Simulation summary

At the DFT (PBEsol) level, monoclinic HfO2 (biaxial ε_∥ = +2.4%, (001) plane) shows an effective mass of electrons of 1.36 m0.
At the DFT-LDA level, tetragonal LaAuSb2 (P4/nmm) shows an atomic volume of 24.8 Å³ per atom. Experimentally, it has a volume of 25.66 Å³/atom (diffraction).
At the PBE+D3(BJ) level, trigonal Te (P3221) (-4.5% strain along [1-100], no Poisson relaxation) shows a ⟨d_NN⟩ of 2.919 Å, a d_min(Te–first shell) of 2.919 Å and a longest Te–neighbour distance in the first coordination sphere of 2.920 Å.
At the DFT (PBEsol) level, Sr3ZrRuO7 (I4mm) shows an atomic volume of 13.8 Å³ per atom.
At the DFT (PBE) level, Zr2TiSnS8 (C2/m) shows a unit cell dimension a of 12.42 Å, a lattice parameter b of 7.403 Å, a lattice parameter c of 7.286 Å, a ρ of 3.587 g/cc, a ⟨d_NN⟩ of 2.513 Å and an interaxial angle β in the conventional cell of 123.2 deg.
At the r2SCAN meta-GGA level, cubic K3MoF6 (Fm-3m) shows an effective mass of electrons of 0.57 m0.
At the DFT (PBE) level, orthorhombic Cu2S (Cmcm) shows an atomic volume of 16.9 Å³ per atom. Measurements on Cu2S (P43212) find a volume of 15.02 Å³/atom (diffraction).
According to DFT (PBEsol), orthorhombic ordered Sn0.7Si0.3 (Imm2) (biaxial ε_∥ = +2%, (001) plane) has an atomic volume of 24.3 Å³ per atom.
At the AM05 level, rhombohedral Sr2YRuO6 (R-3) shows a theoretical VBM–CBM gap of 0.00 eV.
At the DFT (PBE) level, BiInS2Te (Imm2) shows an atomic volume of 39.2 Å³ per atom.
At the DFT (PBE) level, rhombohedral Li8HfO6 (R-3) shows a static ε_r of 13.6.
According to DFT (PBEsol), orthorhombic ordered GaP0.4As0.4Sb0.2 (Imm2) has a lowest q = 0 optical phonon frequency ν_opt (minus sign if imaginary) of 48.24 cm⁻¹.
At the DFT (PBE) level, monoclinic Bi2AsPO8 (C2) (lattice fixed to that of Au2AsPO8) shows a theoretical lowest direct bandgap of 3.551 eV.
According to MACE-MPA-0 (machine-learned potential), trigonal ZrTa2B3 (P-3m1) has a Hill-averaged shear modulus G_H of 145.6 GPa, a Young's modulus (Voigt–Reuss–Hill average) of 363.6 GPa, a second-order elastic constant C11 of 430.9 GPa, a second-order elastic constant C12 of 130.5 GPa, a second-order elastic constant C13 of 168.0 GPa and a second-order elastic constant C33 of 377.0 GPa.
According to PBEsol+D3(BJ), rhombohedral ordered AlTe0.5Se0.5 (R3m) has a theoretical VBM–CBM gap of 0.69 eV.
According to MACE-MPA-0 (machine-learned potential), Ba2ZrSnO6 (P4/mmm) (-2% uniaxial strain along [110]) has an atomic volume of 14.9 Å³ per atom.
According to DFT (PBEsol), monoclinic IrNiCu2 (Cm) has an electronic density of states near the Fermi level (within about 0.2 eV) of 1.083 states/eV per atom and a ⟨v_F⟩ of 2.364 10⁵ m/s.
At the mBJ level, orthorhombic Pb2BiNbO6 (Pmm2) (pressure: 6 GPa) shows a reciprocal of the direction-averaged inverse hole effective mass of 0.663 m0.
At the MEAM (force field) level, B2 CuPd shows an atomic volume of 12.7 Å³ per atom. In experiments on CuPd (Pm-3m), the volume is 13.34 Å³/atom (diffraction).
According to DFT (PBE), NbW3S4Se4 (Pm) (-1.5% uniaxial strain along [010]) has an electronic density of states near the Fermi level (within about 0.4 eV) of 0.248 states/eV per atom.
At the DFT-LDA level, trigonal ordered W0.5Mo0.5S0.5Te1.5 (P3m1) (biaxial ε_∥ = +2%, (0001) plane) shows a theoretical VBM–CBM gap of 0.00 eV.
According to rev-vdW-DF2, h-BN (P63/mmc) (uniaxial [1-100] strain of -0.8%) has an effective mass of electrons of 0.52 m0.
According to SevenNet-0 (machine-learned potential), trigonal ordered Ge0.875Sn0.125 (P3m1) (remark: without LO-TO splitting) has a top zone-centre optical mode of 202 cm⁻¹. In experiments on Ge0.875Sn0.125 (alloy, diamond cubic, biaxially strained, Fd-3m), the highest zone-centre phonon is 291.1 cm⁻¹ (film, 300 K, Raman spectroscopy).
At the DFT (PBEsol) level, MnAs (Pnma) (-1.5% biaxial strain in the (001) plane, other dimensions held) shows an electronic density of states near the Fermi level (within about 0.2 eV) of 0.518 states/eV per atom, an electron spin polarization in an energy window around E_F of -47.98 %, a highest spin magnetic moment among all atomic sites of 1.596 Bohr magnetons and a mean in-plane stress (negative in compression) of -5.777 GPa. As measured, unstrained MnAs (NiAs type, P63/mmc) has an ordered moment of 3.4 μB (for Mn).
According to DFT (PBE), Ta5NbN6 (Imm2) (+1.6% biaxial strain in the (001) plane) has an electronic density of states near the Fermi level (within about 0.4 eV) of 0.127 states/eV per atom, an energy relative to the unstrained structure of 10.87 meV/atom and a mean in-plane stress (negative in compression) of 9.278 GPa.
According to DFT (PBEsol), PbLaAlO4 (I4mm) has an atomic volume of 12.8 Å³ per atom.
At the PET-OMat-S (machine-learned potential) level, hexagonal MnZn3 (P-6m2) (remark: not the ground state) shows a structural energy difference relative to the P63/mmc form of 74.21 meV/atom.
According to DFT (PBE), rhombohedral ZnSnO3 (R32) (biaxial ε_∥ = -3.6%, (0001) plane) (remark: doubtful) has an energy relative to the unstrained structure of 31.56 meV/atom.
According to DFT (PBEsol), a sheet of CdSn3O4 (+1% uniaxial strain in its plane, at right angles to a shortest lattice vector) has an energy relative to the unstrained structure of 0.580 meV/atom and a uniaxial stress (tension positive) of 0.624 N/m.
According to GW (G0W0 from PBE), monoclinic ordered Mg0.75Zn0.25O (C2/m) (biaxial ε_∥ = -3.6%, (001) plane) has a theoretical lowest direct bandgap of 6.238 eV.
According to optB88-vdW, rhombohedral ordered Cd0.5Zn0.5S (R3m) (biaxial ε_∥ = -1%, (0001) plane) has a theoretical VBM–CBM gap of 1.29 eV.
At the DFT (PBEsol) level, tetragonal NaCuClI (P4/mmm) shows an electronic density of states near the Fermi level (within about 0.2 eV) of 0.123 states/eV per atom.